Calculated properties

Q: What does DFT (PBE) give for C in R-3 (at 2.5 GPa)?
A: The calculated band gap is 3.4 eV.
In the lab, C (diamond, Fd-3m) at ambient pressure shows a band gap of 5.3 eV (300 K).

Task: estimate the WC result for B2S2Te in I4_1md.
Answer: calculated band gap 1.9 eV

Q: What does HSE06@PBE give for Cl6Cs2NaY in Fm-3m?
A: The calculated band gap is 6.7 eV.

Q: What does DFT (PBEsol) give for Pb3O4 in P42/mbc (+1% uniaxial strain along [100])?
A: The calculated band gap is 1.2 eV.
In the lab, unstrained Pb3O4 (P42/mbc) shows a band gap of 2.1 eV (powder, optical).

Q: What does DFT (PBEsol) give for ordered SnS0.125Te0.875 in Pmmm (-2% biaxial strain in the (100) plane)?
A: The calculated band gap is 0.0 eV.

Task: estimate the HSE06@PBE result for WMoS4 in P-6m2 (at 2 GPa).
Answer: calculated band gap 1.1 eV
When WMoS4 (alloy, P63/mmc) at ambient pressure is measured, the band gap is 1.4 eV (photoluminescence at ambient conditions).

Task: estimate the HSE06 hybrid DFT result for Ge5Si in P3m1.
Answer: calculated band gap 1.0 eV

Q: What does HSE06 hybrid DFT give for InO3Sc in P3m1 (+2.4% biaxial strain in the (11-20) plane, other dimensions held)?
A: The calculated band gap is 3.3 eV.

Q: What does DFT-LDA give for YCd2Ge2 in P-3m1 (on the lattice of YAl2Ge2)?
A: The calculated band gap is 0.0 eV.

Q: What does RPBE give for La2LuO6Sc in Cm (on the lattice of La2YLuO6)?
A: The calculated band gap is 3.9 eV.

Task: estimate the DFT (PBEsol) result for AuGeLa in P6_3mc.
Answer: calculated band gap 0.0 eV

Q: What does PBE+D3(BJ) give for Bi2SeTe2 in R3m (+0.8% uniaxial strain along [1-100])?
A: The calculated band gap is 0.4 eV.
Measurements on unstrained Bi2SeTe2 (R-3m) find a band gap of 0.29 eV (maximum of Bi2Te3-Bi2Se3 alloy series, near this composition).